Simulation summary

Heusler TiCo2Sn (Fm-3m) by DFT-PBEsol → net magnetic moment 0.50 μB per atom [experiment: saturation moment per atom 0.49 μB]
CrAu3 (I4/mmm), neutral Au-on-Cr antisite, 32-atom cell by DFT-r2SCAN → density of states within about 0.4 eV of the Fermi level 0.285 states/eV per atom, spin polarisation near the Fermi level -0.26 %, net spin moment of the cell 4.744 μB, largest spin moment on one atom 3.971 μB
Sc2In3N5 (R3m), (11-20) surface, 5.2 Å film by optPBE-vdW → ionization potential 4.62 eV
CdHg4SSe3Te (C2221) by Stillinger-Weber (force field) → bulk modulus 52 GPa
intermetallic Co2NiAl (R3m) by DFT-r2SCAN → density of states within about 0.4 eV of the Fermi level 0.759 states/eV per atom, spin polarisation near the Fermi level -52.02 %, largest spin moment on one atom 1.976 μB
intermetallic Mo6Ni7 (R-3m) by r2SCAN+rVV10 → volume 12.5 Å³ per atom
intermetallic LaRhGa6 (P4/mmm), neutral missing gallium atom (5-fold site), 32-atom simulation cell, with respect to the elemental phases by PET-MAD-S 1.6 (machine-learned potential) → formation energy 0.83 eV
RuH (Fm-3m) by DFT-HSE06 → density of states within about 0.2 eV of the Fermi level 0.434 states/eV per atom, mean Fermi velocity 7.546 10⁵ m/s
chromium platinum boride Cr2Pt6B (Fm-3m) by DFT-PBEsol (remark: doubtful) → density of states within about 0.2 eV of the Fermi level 0.784 states/eV per atom
6R-CaSi2 (R-3m), neutral H interstitial, 24-atom cell, Si-rich by SCAN+rVV10 (remark: doubtful: it includes the strain energy of another functional's geometry) → formation energy 0.27 eV
hafnium zirconium titanium nitride HfZrTi2N4 (R-3m), neutral hydrogen in an interstitial position, supercell size: 32 atoms by DFT-HSE06 → density of states within about 0.4 eV of the Fermi level 0.311 states/eV per atom
Ag3SiTe4 (010) surface (Pmn21), 7.6 Å thick by DFT-r2SCAN → density of states within about 0.2 eV of the Fermi level 0.324 states/eV per atom
intermetallic TiCu2Ga (110) surface (Fm-3m), 8.4 Å thick by DFT-PBEsol → density of states within about 0.2 eV of the Fermi level 0.593 states/eV per atom
Al2In5NP6 (P1), silicon-on-phosphorus substitution (site 3 of 6), substitution level 1/12 by AM05 (remark: doubtful: it includes the strain energy of another functional's geometry) → substitution energy 2.19 eV
CCuNb2 MAX phase (11-20) surface, 4.7 Å thick by N12 → work function 3.30 eV
Cu2P (Fm-3m), (111) surface, 9.4 Å film by DFT (LDA) → density of states within about 0.2 eV of the Fermi level 0.529 states/eV per atom